tetragonal Mn2 O6 Te1 (P4<sub>2</sub>/mnm), gap: HSE06, wavelength: 365, thickness: 500
functional: r²SCAN with independent particles and HSE06's gap, at long wavelengths
long-wave refractive index by independent particles: 2.68
long-wave birefringence by independent particles: 0.118

tetragonal Ge1 Li2 Sr1 Te4 (I-42m), gap: HSE06, wavelength: 589, thickness: 500
functional: r²SCAN with independent particles and HSE06's gap, at long wavelengths
long-wave refractive index by independent particles: 2.62
long-wave birefringence by independent particles: 0.086

cubic Cd1 O4 Sr3 (Pm-3m), gap: own, wavelength: 589, thickness: 500
functional: r²SCAN with independent particles and r²SCANh's gap, at long wavelengths
long-wave refractive index by independent particles: 2.02
long-wave birefringence by independent particles: 0.000

InAsS3 (Cmc21), gap: own, wavelength: 1064, thickness: 500
functional: r²SCAN with independent particles and HSEsol's gap, at long wavelengths
long-wave refractive index by independent particles: 3.083
long-wave birefringence by independent particles: 0.307

B-Nb<sub>2</sub>O<sub>5</sub> (C2/c), gap: own, wavelength: 589, thickness: 500
functional: r²SCAN with independent particles and r²SCANh's gap, at long wavelengths
long-wave refractive index by independent particles: 2.32
long-wave birefringence by independent particles: 0.184
experiment: refractive index 2.64 (B, at 632.8 nm)

monoclinic Ca2 Hf3 O8 (C2/m), gap: HSE06, wavelength: 589, thickness: 500
functional: r²SCAN with independent particles and HSE06's gap, at long wavelengths
long-wave refractive index by independent particles: 1.88
long-wave birefringence by independent particles: 0.083

trigonal K2 O3 Te1 (P-3), gap: HSE06, wavelength: 589, thickness: 500
functional: r²SCAN with independent particles and HSE06's gap, at long wavelengths
long-wave refractive index by independent particles: 1.70
long-wave birefringence by independent particles: 0.096

tetragonal Ag1 Gd1 Te2 (P-42<sub>1</sub>m), gap: HSE06, wavelength: 589, thickness: 500
functional: r²SCAN with independent particles and HSE06's gap, at long wavelengths
long-wave refractive index by independent particles: 3.03
long-wave birefringence by independent particles: 0.097

Sb2AsS2 (C2/m), gap: HSE06, wavelength: 589, thickness: 500
functional: r²SCAN+rVV10 with independent particles and HSE06's gap, at long wavelengths
long-wave refractive index by independent particles: 3.79
long-wave birefringence by independent particles: 0.306

rhombohedral BiFeO<sub>3</sub> (R3c), gap: G0W0, wavelength: 193, thickness: 500
functional: r²SCAN with independent particles and G0W0's gap, at long wavelengths
long-wave refractive index by independent particles: 2.57
long-wave birefringence by independent particles: 0.123
experiment: size of the birefringence 0.34 (at 550 nm, optically negative, 297 K, retardation measured on an oblique cut); BiFeO3 (perovskite, R3c): refractive index 3.22 (at 600 nm, polycrystalline film with some voids, graded-index fit, spectroscopic ellipsometry)

brookite TiO2 (Pbca), gap: G0W0, wavelength: 589, thickness: 500
functional: r²SCAN with independent particles and G0W0's gap, at long wavelengths
long-wave refractive index by independent particles: 2.35
long-wave birefringence by independent particles: 0.078
experiment: refractive index 2.7 (brookite), size of the birefringence 0.117 (brookite, single crystal, at 589 nm)

CuCd2GaTe4 (I-42m), gap: own, wavelength: 589, thickness: 500
functional: r²SCAN with independent particles and HSEsol's gap, at long wavelengths
long-wave refractive index by independent particles: 2.93
long-wave birefringence by independent particles: 0.027

tetragonal Au1 In1 Se2 (I-42m), gap: HSE06, wavelength: 248, thickness: 500
functional: r²SCAN with independent particles and HSE06's gap, at long wavelengths
long-wave refractive index by independent particles: 2.66
long-wave birefringence by independent particles: 0.051

MgHgSe2 (Pmn21), gap: own, wavelength: 589, thickness: 500
functional: r²SCAN with independent particles and HSEsol's gap, at long wavelengths
long-wave refractive index by independent particles: 2.557
long-wave birefringence by independent particles: 0.069

cubic Sc<sub>2</sub>O<sub>3</sub>, gap: HSE06, wavelength: 589, thickness: 500
functional: r²SCAN with independent particles and HSE06's gap, at long wavelengths
long-wave refractive index by independent particles: 1.977
long-wave birefringence by independent particles: 0.000
experiment: refractive index 1.88 (at 550 nm)